Computed values

Crystal	Symmetry	Method	Remark	Result	lab value
NaBa$_{6}$GdZr$_{2}$Ti$_{6}$O$_{24}$	Cm	r²SCAN	-	shear elastic modulus 68 GPa; Young's modulus of elasticity 173 GPa	-
LaSn$_{2}$Se$_{2}$I$_{3}$	Cmcm	r²SCAN	-	formation energy from the elements -1.10 eV per atom	-
Si$_{8}$O$_{17}$	Cmm2	HSE	-	calculated E$_{gap}$ 3.44 eV	-
olivine-type CaYGaO$_{4}$	Pnma	HSEsol	-	net magnetic moment μ 0.00 μ_B/atom	-
Mg$_{2}$Mn$_{3}$O$_{8}$	R$\bar{3}$m	r²SCAN+U	the magnetic order is undecided	net magnetic moment μ 0.69 μ_B/atom	-
Li$_{3}$BaCaPN$_{4}$	Cc	r²SCAN	-	formation energy from the elements -0.95 eV per atom	-
NaSrCaHf$_{2}$TaO$_{9}$	Pnma	HSE	-	calculated E$_{g}$^dir 5.23 eV; D$_{calc}$ 7.23 g cm⁻³; ΔE vs. competing phases 17 meV atom⁻¹	-
La$_{2}$Al$_{3}$Si$_{3}$	P3m1	r²SCAN	-	atomic volume 22.3 Å^3/atom	-
BeAl$_{2}$SnAs$_{4}$	I$\bar{4}$2m	HSE	-	calculated E$_{gap}$ 1.54 eV	-
molybdenum sulfide selenide	P$\bar{6}$m2	HSE	-	calculated E$_{gap}$ 1.03 eV	MoSeS (P3m1): optical gap 1.68 eV (film, 1 layer, photoluminescence)
NaCaMnV$_{2}$(PO$_{4}$)$_{3}$	C2/c	r²SCAN+U	-	atomic volume 11.4 Å^3/atom	-
YGe6Te2	R-3m	r²SCAN	-	net magnetic moment μ 0.00 μ_B/atom	-